DFT results

cubic perovskite magnesium zirconium trioxide
functional: r²SCAN
volume: 13.6 Å³ per atom

B5N4P (space group R3m)
functional: PET-MAD-S 1.6 (machine-learned potential)
elastic constant C44: 265.1 GPa

B2NP (space group P3m1), under an applied pressure of 6 GPa
functional: PBE+D3
calculated energy gap: 0.00 eV

MgCd2ZnTe4 (space group Cm), +4.5% shear strain between [100] and [010]
functional: r²SCAN
calculated energy gap: 1.57 eV

ordered In1.5Al1.5N2As (space group P3m1)
functional: r²SCAN
volume: 16.8 Å³ per atom

InB2N3 (space group P3m1), -3.6% uniaxial strain along [0001]
functional: TASK
calculated smallest direct gap: 1.008 eV

ordered W0.5Mo0.5O3 (space group P4mm)
functional: PET-OMAD-S (machine-learned potential)
volume: 13.9 Å³ per atom

alpha-molybdenum digermanide, +3.6% [100] uniaxial strain
functional: PET-OMAD-S (machine-learned potential)
volume: 15.7 Å³ per atom
expt.: unstrained MoGe2 (Pnma): volume = 15.65 Å³/atom (diffraction)

PtPd2Co (space group P2/m)
functional: PET-OMat-S (machine-learned potential)
GH: 69.90 GPa
E_VRH: 184.4 GPa
Poisson's ratio (Hill): 0.319
vL (polycrystal): 4.428 km s⁻¹
polycrystalline transverse sound velocity: 2.283 km s⁻¹
elastic-constant Debye temperature TD: 312.5 K

PdPtGeSi (space group Pmn21), +1% [001] uniaxial strain
functional: GGA-PBE
volume: 16.0 Å³ per atom

Al3Ir (space group C2/m)
functional: GGA-PBEsol
mean density of states in a window of roughly ±0.2 eV centred on EF: 0.309 states/eV per atom

ordered PdPtGe0.5Si0.5 (space group P-6m2)
functional: r²SCAN
volume: 14.6 Å³ per atom

HfSiC2 (space group R3m)
functional: GGA-PBE
enthalpy of formation: -0.04 eV per atom

ordered In0.75Ga0.25P (space group Cm)
functional: LDA
calculated energy gap: 0.44 eV
expt.: In0.75Ga0.25P (P63mc): band gap = 1.6 eV (nanostructure, 10 K, photoluminescence assigned to band-to-band emission)

Al3GaIn2P6 (space group Cm), +2% axial strain along [010] at fixed cross-section
functional: HSE06@PBE
calculated energy gap: 2.17 eV

Ga2AlN3 (space group Cmc21), -2.4% biaxial strain in the (001) plane
functional: MACE-MPA-0 (machine-learned potential)
volume: 10.9 Å³ per atom